Computed values

Task: estimate the DFT (r2SCAN) result for LaCoO3 [P-1].
Answer: V/N 11.4 Å³/atom
Experiment gives LaCoO3 (Pm-3m) a volume of 11.15 Å³/atom (diffraction).

Task: estimate the r²SCAN+U result for RbNaFeO3 [Cmcm, orthorhombic].
Answer: V/N 14.4 Å³/atom

Q: What does DFT (r2SCAN) give for BaRuSi [P4/nmm, tetragonal]?
A: The V/N is 29.6 Å³/atom.

Q: What does r²SCAN+U+rVV10 give for Rb2Mn2HCl5 [P4/mmm, tetragonal]?
A: The V/N is 23.1 Å³/atom.

Q: What does DFT-PBEsol give for Na2PtPb [P63/mmc, hexagonal]?
A: The V/N is 22.9 Å³/atom.

Task: estimate the DFT (r2SCAN) result for SrSiO3 [P212121, orthorhombic].
Answer: V/N 14.2 Å³/atom
Experiment gives SrSiO3 (C2/c) a volume of 14.87 Å³/atom (293 K, diffraction).

Q: What does DFT (r2SCAN) give for Na2TiF6 [P-31c, trigonal]?
A: The V/N is 13.4 Å³/atom.
Experiment gives Na2TiF6 (P-3m1) a volume of 13.93 Å³/atom (diffraction).

Q: What does DFT (r2SCAN) give for MgBe5P4 [P-4m2, tetragonal]?
A: The V/N is 14.6 Å³/atom.

Q: What does r²SCAN+rVV10 give for Bi2HgTe4 [P-3m1, trigonal]?
A: The V/N is 34.1 Å³/atom.

Task: estimate the DFT (r2SCAN) result for PbAuF8 [C2/m, monoclinic].
Answer: V/N 14.6 Å³/atom

Q: What does DFT (r2SCAN) give for Tl3Ti2F11 [I4/mmm, tetragonal]?
A: The V/N is 17.9 Å³/atom.

Q: What does r²SCAN+rVV10 give for KAg2PO4 [I-42m, tetragonal]?
A: The V/N is 14.1 Å³/atom.

Q: What does DFT (r2SCAN) give for KReBr4Cl2 [C2/c, monoclinic]?
A: The V/N is 29.4 Å³/atom.

Task: estimate the r²SCAN+U result for CrOCl2 [Immm, orthorhombic].
Answer: V/N 18.7 Å³/atom

Q: What does DFT (r2SCAN) give for Li2TmMg6 [P-31m]?
A: The V/N is 23.0 Å³/atom.

Q: What does DFT-PBE give for NaB3O5 [P21, monoclinic]?
A: The V/N is 11.1 Å³/atom.
Experiment gives NaB3O5 (P21/c) a volume of 11.12 Å³/atom (diffraction).

Task: estimate the r²SCAN+rVV10 result for Gd2FeI2 [R-3m, rhombohedral].
Answer: V/N 31.2 Å³/atom

Q: What does hybrid DFT (HSE06) give for NaAlS2 [I-42d, tetragonal]?
A: The V/N is 22.8 Å³/atom.

Q: What does r²SCAN+rVV10 give for Tc2OBr4Cl2 [C2/m]?
A: The V/N is 24.1 Å³/atom.

Task: estimate the DFT (r2SCAN) result for WC-type ZrS.
Answer: V/N 17.9 Å³/atom
In experiments on ZrS (P4/nmm), the volume is 19.88 Å³/atom (diffraction).

Q: What does DFT-PBE give for BiThTe [I4/mmm]?
A: The V/N is 31.4 Å³/atom.

Q: What does r²SCAN+rVV10 give for YCoI [P-3m1, trigonal]?
A: The V/N is 26.4 Å³/atom.

Task: estimate the DFT (r2SCAN) result for NaZnAs [P63/mmc, hexagonal].
Answer: V/N 21.7 Å³/atom

Q: What does DFT (r2SCAN) give for layered perovskite Na2La2Ti3O10?
A: The V/N is 12.4 Å³/atom.
When it is measured, the volume is 12.36 Å³/atom (diffraction).

Q: What does DFT (r2SCAN) give for Cs2TiI6 [Fm-3m, cubic]?
A: The V/N is 43.8 Å³/atom.

Task: estimate the r²SCAN+rVV10 result for AgAl2Cl7 [P2/c, monoclinic].
Answer: V/N 25.3 Å³/atom

Q: What does r²SCAN+rVV10 give for AuInTe2 [P42/mbc, tetragonal]?
A: The V/N is 30.3 Å³/atom.

Q: What does PBE+U give for MnF3 [C2/c, monoclinic]?
A: The V/N is 13.9 Å³/atom.
In the lab, it shows a volume of 12.55 Å³/atom (diffraction).

Q: What does DFT-PBEsol give for V2O5 [Fdd2]?
A: The V/N is 21.0 Å³/atom.
Experimentally, V2O5 (Pmmn) has a volume of 12.91 Å³/atom (diffraction).

Q: What does DFT (r2SCAN) give for NaLiO [P213, cubic]?
A: The V/N is 11.3 Å³/atom.

Q: What does hybrid DFT (HSE06) give for CsCuF3 [C2/c, monoclinic]?
A: The V/N is 19.4 Å³/atom.

Q: What does DFT (r2SCAN) give for CsCuMoSe4 [I-4, tetragonal]?
A: The V/N is 30.0 Å³/atom.